DFT results

formula  space group  system  functional  remark  result  measured
ordered Si0.75Ge0.25C  P-43m, No. 215  lithium-on-germanium substitution, 1 of 4 replaced  HSEsol  -  calculated largest energy gap near the Fermi level 0.916 eV; calculated occupied-unoccupied gap 0.769 eV; net spin magnetic moment per cell 2.999 μ_B; maximum site-projected spin moment 0.306 μ_B  -
B20 MnSi  P213  -  DFT-LDA  -  atomic volume 10.9 Å3/atom  volume 11.82 Å³/atom (diffraction)
ordered Mg0.25Zn0.75O(11-20) surface  P3m1, No. 156  4.9 Å slab  GGA-PBEsol  -  surface energy σ 1.18 J/m²  -
rock-salt EuO  -  -  GGA-PBEsol  doubtful  DOS near EF (about ±0.2 eV) 0.764 states/eV per atom; spin polarization near EF 82.38 %  -
VScSi4  F222, No. 22  -  GGA-PBEsol  -  wavenumber of the lowest-lying optical phonon at the Brillouin zone centre (negative if imaginary) 158.1 1/cm  -
ordered Cd0.5Zn0.5Se(11-20) surface  R3m, No. 160  8.3 Å slab  HSE06@PBE  -  calculated min. direct gap 2.424 eV  bulk Cd0.5Zn0.5Se (alloy, F-43m): band gap 2.1 eV (experimental value quoted from Adachi's 2009 compilation)
Ga3NPAs  P3m1  Se substituting for P, 1 in 4  r²SCAN  doubtful: it includes the strain energy of another functional's geometry  substitutional energy -0.01 eV  -
Ni2Fe3(110) surface  C2/m, No. 12  3.7 Å slab  MACE-MPA-0 (machine-learned potential)  -  surface energy σ 2.32 J/m²  -